| crystal | space group | system | functional | remark | result | lab value |
|---|---|---|---|---|---|---|
| monoclinic zinc tungstate | - | single point on the r2SCAN geometry | HSE06 | - | theoretical minimum direct band gap 4.44 eV | - |
| dolomite calcium magnesium carbonate | - | - | MS2 | - | lattice parameter a 4.808 Å; unit-cell edge length c 15.984 Å | a = 4.808, c = 16.022 Å (diffraction) |
| orthorhombic CuRbSe3Zr | Cmcm | based on the r²SCAN-rVV10 crystal structure | mTASK | - | theoretical band gap E_g 0.97 eV | band gap 0.95 eV (diffuse reflectance) |
| alpha-potassium bifluoride | - | - | r2SCAN0 | - | top Γ-point phonon frequency ν_max with the long-range dipole-dipole (LO-TO) correction 1688 cm-1 | - |
| cubic Ga4Mn | Im-3m | - | BLYP | - | atomic volume 18.7 Å³ per atom | - |
| zircon-type LuVO4 | I41/amd | - | r2SCANh | - | atomic volume 12.7 Å³ per atom | volume 12.80 Å³/atom (298 K, diffraction) |
| orthorhombic cerium monosilicide | Pnma | - | BEEF-vdW | - | atomic volume 23.9 Å³ per atom | volume 24.42 Å³/atom (diffraction) |
| monoclinic Mo4O15Y2 | P21/c | - | HSE06+D3 | D3 may have made this false | theoretical band gap E_g 4.96 eV | optical gap 3.5 eV (roughly, from a Tauc plot for an indirect gap, at an unstated temperature, by diffuse reflectance, on a powder) |
| alpha-manganese(III) oxide | Pbca | - | PBE+D3 | D3 may have made this false | atomic volume 10.4 Å³ per atom | volume 10.44 Å³/atom (diffraction) |
| trigonal rubidium hexafluorozirconate | P-3m1 | - | revTPSS | - | atomic volume 18.2 Å³ per atom | volume 17.60 Å³/atom (diffraction) |
| D022 vanadium trialuminide | - | - | PBEsol | - | lattice parameter a 3.740 Å; unit-cell edge length c 8.249 Å | a = 3.78, c = 8.33 Å (D0_22) |
| CdI2-type manganese(II) iodide | - | - | vdW-DF3-opt2 | - | spin magnetic moment of Mn 4.37 Bohr magnetons | ordered moment 4.6 μB (trigonal, for Mn, 1.3 K) |